{"compound": "TiMoN", "space_group": "C2", "method": "PET-OMat-S (machine-learned potential)", "volume [Å³ per atom]": 12.3}
{"compound": "indium gallium nitride InGaN2", "space_group": "P3m1, #156", "system": "at 2 GPa", "method": "HSEsol", "theoretical smallest direct gap [eV]": 1.293, "experiment": "In0.5Ga0.5N (alloy, wurtzite, P63mc): band gap 1.75 eV (film, 295 K, optical absorption)"}
{"compound": "Cd3ZnS2Se2", "space_group": "Pm", "system": "+1.5% uniaxial strain along [010]", "method": "PET-MAD-S 1.6 (machine-learned potential)", "volume [Å³ per atom]": 25.6}
{"compound": "LiNiO6Br", "space_group": "P312, #149", "method": "PBE", "remark": "doubtful", "mean distance from the Br site to its 6 nearest neighbours [Å]": 1.823}
{"compound": "zinc oxide ZnO", "space_group": "R-3m, #166", "system": "cell parameters taken from NiO", "method": "MACE-MPA-0 (machine-learned potential)", "shear modulus (Hill average) [GPa]": 81.05, "Young's modulus (Hill average) [GPa]": 218.5, "elastic constant C11 [GPa]": 335.4, "elastic constant C12 [GPa]": 192.1, "elastic constant C44 [GPa]": 88.00, "Poisson's ratio (Hill average)": 0.348, "experiment": "unstrained ZnO (P63mc): Young's modulus 120 GPa (303 K); unstrained ZnO (wurtzite, P63mc): Poisson's ratio 0.353 (single crystal, average computed from measured stiffnesses); unstrained ZnO (zincite, P63mc): shear modulus 44.2 GPa (polycrystal, 298 K, 99% dense, ultrasonic interferometry)"}
{"compound": "Si4GeSn3", "space_group": "P2, #3", "system": "(001) plane strained biaxially by -3%", "method": "PBE", "volume [Å³ per atom]": 25.3}
{"compound": "Pb3SO6", "space_group": "Cmcm, #63", "method": "rVV10", "energy of formation [eV per atom]": -1.41, "experiment": "Pb3SO6 (P21/m): formation enthalpy -334.4 kcal/mol, or -1.45 eV/atom (298 K)"}
{"compound": "sodium lanthanum vanadium oxide NaLaVO4", "space_group": "I4mm, #107", "system": "nonmagnetic calculation", "method": "LDA", "remark": "doubtful: it includes the strain energy of another functional's geometry", "energy relative to the ferromagnetic start [meV per V atom]": 22.03}